We ran HSE06@PBE on InGa2P3 (space group P3m1) and found that its calculated electronic band gap is 1.76 eV. When ordered Ca0.5Sr0.5O2 (space group I422) (+3% uniaxial strain along [001]) is calculated with HSE06@PBE, the calculated electronic band gap is 4.60 eV. We ran GW (G₀W₀@PBE) on zinc tin trioxide (space group R32) (+2.4% biaxial strain in the (0001) plane) and found that its calculated electronic band gap is 2.08 eV. In experiments on ZnSnO3 (phase not stated), the band gap is 3.5 eV (1e+20 carriers per cm³). When ordered Ga0.5Al0.5N (space group R-3m) (+2% biaxial strain in the (0001) plane) is calculated with GLLB-SC, the calculated electronic band gap is 3.84 eV. When a free-standing 2D crystal of SnPbSe3 (+2.4% uniaxial strain in its plane, at right angles to a shortest lattice vector) is calculated with rev-vdW-DF2, the calculated electronic band gap is 0.00 eV. When KAs4O6Cl (space group P6/mmm) is calculated with DFT (LDA), the calculated electronic band gap is 2.79 eV. We ran DFT-r2SCAN on MgBe4Au3 (space group R3) and found that its calculated electronic band gap is 0.00 eV. We ran DFT-HSE06 on Ga2InScSe6 (space group P-3m1) and found that its calculated electronic band gap is 0.00 eV. We ran HSE06@PBE on KLaHf2O6 (space group Amm2) (started as Cm) and found that its calculated electronic band gap is 5.57 eV. We ran DFT-PBEsol on Li6CSe (space group P-6m2) (at 12 GPa) and found that its calculated electronic band gap is 0.00 eV. When ordered Al0.75In0.25P (space group Amm2) (+0.75% uniaxial strain along [100]) is calculated with revPBE+D3(BJ), the calculated electronic band gap is 1.57 eV. When ZrHfGe2O8 (space group I-4m2) is calculated with HSE06@PBE, the calculated electronic band gap is 6.20 eV. We ran DFT-PBEsol on AlGa5N4P2 (space group P3m1) (-4.5% biaxial strain in the (0001) plane) and found that its calculated electronic band gap is 0.00 eV. When a free-standing 2D crystal of GeSc2Te4 is calculated with HSEsol, the calculated electronic band gap is 1.51 eV. When zinc-blende ZnS (space group F-43m) is calculated with DFT (LDA), the calculated electronic band gap is 2.06 eV. In the lab, it shows a band gap of 3.6 eV (β, 0 K). When 1T-platinum(IV) selenide (space group P-3m1) (-3% biaxial strain in the (0001) plane, other dimensions held) is calculated with PBE+D3(BJ), the calculated electronic band gap is 0.00 eV. Measurements on PtSe2 (1T, P-3m1) find a band gap of 0.62 eV (film, bilayer, scanning tunneling spectroscopy). When ReThB4 (space group Cmmm) is calculated with DFT (LDA), the calculated electronic band gap is 0.00 eV. When thortveitite-type indium digermanate (space group C2/m) (+5.4% shear strain between [100] and [010]) is calculated with DFT-PBEsol, the calculated electronic band gap is 1.96 eV. Experimentally, unstrained In2Ge2O7 (C2/m) has a band gap of 4.43 eV. We ran optB86b-vdW on GaTlSeTe (space group Fmmm) (-0.8% uniaxial strain along [100]) (remark: doubtful: the k-points may have missed a band edge, or a crossing of bands) and found that its calculated electronic band gap is 0.30 eV. When NiPt3Al6 (space group P3m1) is calculated with DFT-PBEsol, the calculated electronic band gap is 0.00 eV. When ordered GaP0.8As0.2 (space group I-4) is calculated with DFT-HSE06, the calculated electronic band gap is 2.23 eV. When GaP0.8As0.2 (alloy, F-43m) is measured, the band gap is 2.2 eV (300 K). When Fe2PdCo3 (space group P3m1) is calculated with revPBE, the calculated electronic band gap is 0.00 eV. When Hf2ZrNb2N5 (space group I4mm) is calculated with DFT-PBE, the calculated electronic band gap is 0.00 eV. When 2H-gallium monoarsenide (+0.75% uniaxial strain along [0001]) is calculated with HSE06@PBE, the calculated electronic band gap is 1.04 eV. Experiment gives unstrained GaAs (cubic, F-43m) a band gap of 1.35 eV.